First-principles data

Cs6Gd2I5Cl7 (P1); DFT (PBE); E_f: -1.9 eV/atom
Pm4Bi2O9 (C2/m); DFT (r2SCAN); E_f: -2.9 eV/atom
B6Sr (Pm-3m, no. 221); DFT (PBE); E_f: -0.5 eV/atom; vs expt.: formation enthalpy = -50.4 kcal/mol, or -0.312 eV/atom (298 K)
As4S7 (P-1); r2SCAN+D4; E_f: 0.0 eV/atom
NaLaMnH7 (P-421m); DFT (PBEsol); E_f: -0.4 eV/atom
I3OP (C2, no. 5); optB86b-vdW; E_f: -0.4 eV/atom
LaMg3 (Pm-3m, no. 221); DFT (r2SCAN); E_f: 0.0 eV/atom; vs expt.: LaMg3 (DO3, Fm-3m): formation enthalpy = -51.7 kJ/mol
GaKMn2O6 (Cmcm, no. 63); r2SCAN+U; E_f: -2.0 eV/atom
Ba2O7P2 (C2/m, no. 12); DFT (PBE); E_f: -2.7 eV/atom
MgNiO3 (P6322, no. 182); r2SCAN+U; E_f: -1.6 eV/atom
Au2NaSr (Cmcm, no. 63), non-spin-polarized; DFT (PBE); E_f: -0.5 eV/atom
CH2I2 (Fmm2, no. 42); r2SCAN+D4; E_f: 0.1 eV/atom
PbPtZn (Pnma, no. 62); DFT (r2SCAN); E_f: -0.3 eV/atom
Cs3AuPb5 (P63/mmc); DFT (r2SCAN); E_f: -0.2 eV/atom
NaTlCrCl4 (Pmmm); DFT (r2SCAN); E_f: -1.4 eV/atom
B2Gd (Fd-3m, no. 227); DFT (r2SCAN); E_f: 0.5 eV/atom
Cs3YF6 (P21/c); DFT (r2SCAN); E_f: -3.6 eV/atom
C7H5N3S2 (P1, no. 1); r2SCAN+D4; E_f: 0.2 eV/atom
Ca2GePt2 (C2/c, no. 15); DFT (r2SCAN); E_f: -1.0 eV/atom
LaPdSi3 (I4mm, no. 107); DFT (PBE); E_f: -0.7 eV/atom
U2Ge (Pnma); DFT (r2SCAN); E_f: -0.3 eV/atom
KNbO3 (R3m); DFT (r2SCAN); E_f: -2.0 eV/atom; vs expt.: KNbO3 (orthorhombic perovskite, Amm2): formation enthalpy = -1336 kJ/mol (powder, 298 K, oxide melt solution calorimetry with thermochemical cycle)
Na3OS3V (Cmc21, no. 36); DFT (r2SCAN); E_f: -1.6 eV/atom
ordered K0.5Li0.5BeAs (P-3m1, no. 164); DFT (r2SCAN); E_f: -0.5 eV/atom
Mg2TiB4O (R-3m); DFT (PBE); E_f: -1.1 eV/atom
BRuTa (P-62m, no. 189); DFT (r2SCAN); E_f: -0.6 eV/atom
Rh5V11 (P-4m2, no. 115); DFT (r2SCAN); E_f: -0.4 eV/atom
K2MoS3 (P321, no. 150); DFT (r2SCAN); E_f: -1.1 eV/atom
cinnabar HgTe (P3121); rev-vdW-DF2; E_f: -0.1 eV/atom; vs expt.: HgTe (F-43m): formation enthalpy = -7.6 kcal/mol, or -0.165 eV/atom (298 K)
CrCsI3 (Pnnm, no. 58); r2SCAN+rVV10; E_f: -1.1 eV/atom
MnPd2F6 (P312); r2SCAN+U; E_f: -1.9 eV/atom
ordered W0.5Mo0.5Cl2 (Cm, no. 8); r2SCAN+U+rVV10; E_f: -0.8 eV/atom